| Crystal | Space group | Case | Theory | Remark | Result | experimental value |
|---|---|---|---|---|---|---|
| Tl$_4$GeBi$_2$S | I-42m | - | DFT-HSE06 | - | near-Fermi-level density of states (DOS, window half-width ≈ 0.2 eV) 0.104 states/eV per atom | - |
| TiOsIrAl | F-43m | - | PET-OMAD-S (machine-learned potential) | - | formation energy from the elements -0.83 eV atom⁻¹ | - |
| intermetallic MnRh$_2$Sn | I4/mmm | - | MS0 | - | net magnetic moment μ 0.00 μ_B/atom | MnRh2Sn (L21, Fm-3m): saturation moment per atom = 0.775 μB (spontaneous magnetisation at 4.2 or 5 K) |
| KTlCu2BrCl3 | P1 | - | DFT-r2SCAN | - | mean Br NN distance 2.254 Å | - |
| MnCaSrSeO$_6$ | I-4 | - | DFT-HSE06 | not the ground state | net magnetic moment μ 0.30 μ_B/atom | - |
| CH$_5$NO$_2$ | Pc | under 1 GPa | HSE06+D3(BJ) | without LO-TO splitting | maximum zone-center phonon frequency (no LO-TO splitting) 3290 1/cm | - |
| Ca2BiSb2 | Immm | - | PBEsol+D3(BJ) | - | calculated E$_{gap}$ 0.00 eV | - |
| Sc$_2$HfN$_3$ (scandium hafnium nitride) | P-3m1 | - | DFT-PBEsol | - | room-temperature resistivity 12.3 μΩ cm | - |
| Ga$_3$P$_2$Sb | I-4m2 | - | DFT-PBEsol | - | lowest Γ-point phonon frequency excluding acoustic modes (imaginary reported as negative) 60.51 1/cm; average κ$_L$ at room temperature 22.56 W/m·K; κ$_L$ perpendicular to c at room temperature 25.92 W/m·K; average lattice thermal conductivity of the isotopically pure crystal at room temperature 23.40 W/m·K | - |
| intermetallic W$_2$IrPt | Pmmm | - | PET-OMat-S (machine-learned potential) | without LO-TO splitting | maximum zone-center phonon frequency (no LO-TO splitting) 190 1/cm | - |
| Ag$_2$Cs$_3$Cl$_2$Br$_3$ | I4/mmm | [110] axis strained by +2%, remaining dimensions unchanged | DFT-PBEsol | - | elastic strain energy 1.607 meV atom⁻¹; stress along the uniaxial loading direction (positive for tension) 0.701 GPa | - |
| Si$_4$C$_3$Ge | Pmm2 | (001) biaxial strain, ε = -1% | DFT-r2SCAN | - | V/N 12.2 A^3/atom | - |
| MgLu2O4 | Imma | - | DFT-r2SCAN | - | formation energy from the elements -3.49 eV atom⁻¹ | - |
| intermetallic IrCo$_2$Ga$_3$ | P4/mmm | - | DFT-r2SCAN | - | near-Fermi-level density of states (DOS, window half-width ≈ 0.4 eV) 0.364 states/eV per atom; spin polarisation in the vicinity of the Fermi level 13.50 %; maximum zone-centre phonon frequency ω$_{max}$ of the modelled cell 263.9 1/cm; max. atomic spin moment m$_s$ 0.765 Bohr magnetons | - |
| SrCaAu2As2 | Imm2 | - | SevenNet-l3i5 (machine-learned potential) | - | Debye characteristic temperature from elastic data 185.3 K | - |
| EuCuCoP$_2$ (europium copper cobalt phosphide) | I-4m2 | - | DFT-PBEsol | - | V/N 14.4 A^3/atom | - |
| BaIrSiO6 | P312 | +1% uniaxial strain along [11-20] | DFT-PBEsol | - | net magnetic moment μ 0.14 μ_B/atom | - |
| Ba$_2$PdH$_4$ (barium palladium hydride) | I4/mmm | - | DFT-HSE06 | - | formation energy from the elements -0.62 eV atom⁻¹ | - |
| Cs$_2$AlH$_5$ (cesium aluminum hydride) | P4/mmm | - | GW (G0W0 from r2SCAN) | - | calculated minimum vertical band gap 4.837 eV | - |
| BaSrGa2Sn2 | P4mm | - | HISS | - | near-Fermi-level density of states (DOS, window half-width ≈ 0.2 eV) 0.429 states/eV per atom | - |
| AlH$_3$ (aluminum trihydride) | R-3c | - | evGW0@PBEsol | - | calculated E$_{gap}$ 4.63 eV | optical gap = 3.72 eV (powder, UV-vis diffuse reflectance absorption edge) |
| Ni2B | I4/mcm | +1% biaxial strain in the (001) plane | WC | - | near-Fermi-level density of states (DOS, window half-width ≈ 0.2 eV) 0.637 states/eV per atom | - |
| La3Tl2Ga | P-3m1 | - | DFT-r2SCAN | - | V/N 30.0 A^3/atom | - |
| Al$_3$InSbAs$_3$ | P3m1 | (10-10) biaxial strain, ε = +3% | DFT-r2SCAN | - | lowest Γ-point phonon frequency excluding acoustic modes (imaginary reported as negative) 42.81 1/cm | - |
| LaIrAl6 | P4/mmm | - | PET-OMAD-S (machine-learned potential) | without LO-TO splitting | maximum zone-center phonon frequency (no LO-TO splitting) 405 1/cm | - |
| intermetallic CdIr$_2$Sn$_2$ | P-3m1 | (0001) biaxial strain, ε = +1% | CHGNet 0.3.0 (machine-learned potential) | - | lowest Γ-point phonon frequency excluding acoustic modes (imaginary reported as negative) -39.15 1/cm | - |
| B$_7$NP$_6$ | R3 | - | PET-OMat-S+D3(BJ) (machine-learned potential) | without LO-TO splitting | maximum zone-center phonon frequency (no LO-TO splitting) 869 1/cm | - |
| In2B2AsP3 | P3m1 | - | DFT-HSE06 | - | V/N 17.9 A^3/atom | - |
| InGaO$_3$ (indium gallium oxide) | R3c | (0001) biaxial strain, ε = +0.75% | PET-MAD-S 1.6 (machine-learned potential) | - | elastic strain energy 1.590 meV atom⁻¹; avg. in-plane stress (+ = tension) 3.084 GPa | - |
| NaCl-type stannous selenide | - | - | DFT-PBEsol | - | bulk modulus B$_0$ 59 GPa | SnSe (alpha-SnSe, GeS type, orthorhombic Pnma): bulk modulus = 31.1 GPa (synchrotron powder XRD in DAC) |
| HgCN$_2$ (mercuric cyanamide) | P2$_1$/c | - | DD-RSH-CAM | - | calculated minimum vertical band gap 4.229 eV | - |
| BaCa$_4$O$_5$ (barium calcium oxide) | C2/m | - | DFT-PBEsol | - | G$_{VRH}$ 60.29 GPa; Hill-averaged Young's modulus 150.1 GPa; maximum zone-centre phonon frequency ω$_{max}$ of the modelled cell 470.2 1/cm; Poisson's ratio (Hill) 0.245; v$_L$ (polycrystal) 6.532 km s⁻¹; shear sound speed (polycrystalline) 3.796 km s⁻¹ | - |